Simulation summary

1. TaNbMoP3 (space group P3m1), N substituting for P (next to 3 Nb and 3 Ta), 1 in 12: optB86b-vdW electronic DOS in a window of about ±0.4 eV centered on the Fermi energy 0.368 states/eV per atom
2. Ti3WZn2 (space group No. 123), gold substituting for zinc, 1 of 8 replaced: LDA electronic DOS in a window of about ±0.4 eV centered on the Fermi energy 0.920 states/eV per atom
3. HfTeSe4 (space group P2/m), sheet, 4 layers: rVV10 conduction-band effective mass 0.16 m_0
4. ZrTi3N2 (space group No. 38), (010) slab, film thickness 13.9 Å: MS1 electronic DOS in a window of about ±0.2 eV centered on the Fermi energy 0.648 states/eV per atom
5. La2FePdO6 (space group No. 148), neutral lanthanum vacancy, 30-atom supercell: HSE12s (remark: not the ground state) net spin magnetic moment per cell 15 μ_B, highest spin moment of any atom 4.212 μ_B
6. Nb5VW4 (space group No. 123), (101) slab, film thickness 9.4 Å: PBEsol surface energy per unit area 3.4 J/m2
7. SrPt4P6 (space group C2/c), As substituting for P (site 3 of 3), 1 in 24: HSE06 theoretical maximum bandgap in the neighbourhood of the Fermi energy 0.794 eV, theoretical HOMO-LUMO energy gap ΔE_HL 0.794 eV
8. TaPt (space group No. 51), (001) slab, film thickness 9.9 Å: PET-OMAD-S (machine-learned potential) surface energy per unit area 2.4 J/m2
9. In5Al2As7 (space group I-4m2), Pb substituting for In (site 1 of 3), 1 in 10: AM05 (remark: doubtful: it includes the strain energy of another functional's geometry) energy of substitution 1.1 eV
10. VSiSb (space group P4/nmm), (100) surface, 3.5 Å film: HSE12s electron affinity χ 4.1 eV
11. Cu2GeSeTe2 (space group No. 44), (100) slab, film thickness 6.4 Å: PBEsol work function φ 4.7 eV
12. L21 ZrRu2Sn, neutral tin vacancy, 32-atom supercell, referenced to the pure elements: rev-vdW-DF2 (remark: doubtful: it includes the strain energy of another functional's geometry) E_form 5.2 eV
13. Hf2TaS5Te (space group No. 156), selenium substituting for sulfur (site 4 of 5), 1 of 20 replaced: r²SCAN+D3(BJ) electronic DOS in a window of about ±0.4 eV centered on the Fermi energy 0.322 states/eV per atom
14. Ta6CN2 (space group No. 164), neutral tantalum vacancy (site 2 of 3), 36-atom supercell, referenced to the pure elements: HSE06 (remark: doubtful: it includes the strain energy of another functional's geometry) E_form 2.9 eV
15. Sc4GaC2Sb (space group No. 187), (11-20) slab, film thickness 5.0 Å: MACE-MPA-0 (machine-learned potential) surface energy per unit area 1.3 J/m2
16. La3NOS2 (space group No. 12), (110) slab, film thickness 7.8 Å: r²SCAN+D3(BJ) VBM depth below vacuum 3.9 eV
17. Rb2MgCl2Br2 (space group No. 139): HSEsol theoretical E_g (direct) 5.511 eV
18. Fe5CoNi4 (space group P4/mmm), Li substituting for Ni (site 2 of 2), 25% Li: LDA electronic DOS in a window of about ±0.4 eV centered on the Fermi energy 1.235 states/eV per atom, degree of spin polarisation around E_F -10.14 %, net spin magnetic moment per cell 14.36 μ_B, highest spin moment of any atom 2.378 μ_B
19. lead dioxide (space group No. 62), niobium substituting for lead, Nb doping level: 12.5%: BEEF-vdW electronic DOS in a window of about ±0.4 eV centered on the Fermi energy 0.090 states/eV per atom
20. Ag2Cu7 (space group No. 71), (110) slab, film thickness 4.2 Å: PBEsol (remark: doubtful) electronic DOS in a window of about ±0.2 eV centered on the Fermi energy 0.339 states/eV per atom
21. CaV3Sb4 (space group No. 69), niobium substituting for vanadium (site 1 of 2), 1 of 12 replaced: mTASK electronic DOS in a window of about ±0.4 eV centered on the Fermi energy 0.682 states/eV per atom
22. delafossite ScCuO2 (space group No. 166): TASK theoretical band gap E_g 3.0 eV; vs experiment: optical gap = 3.88 eV (3-layer polytype, powder, UV-vis absorption spectra)
23. Bi3Sb2Te2 (space group No. 12), (100) slab, film thickness 21.6 Å: PBEsol work function φ 3.9 eV
24. zirconium monogermanide (space group No. 63), (010) slab, film thickness 10.1 Å: r²SCAN+SOC (remark: doubtful: it includes the strain energy of another functional's geometry) surface energy per unit area 1.5 J/m2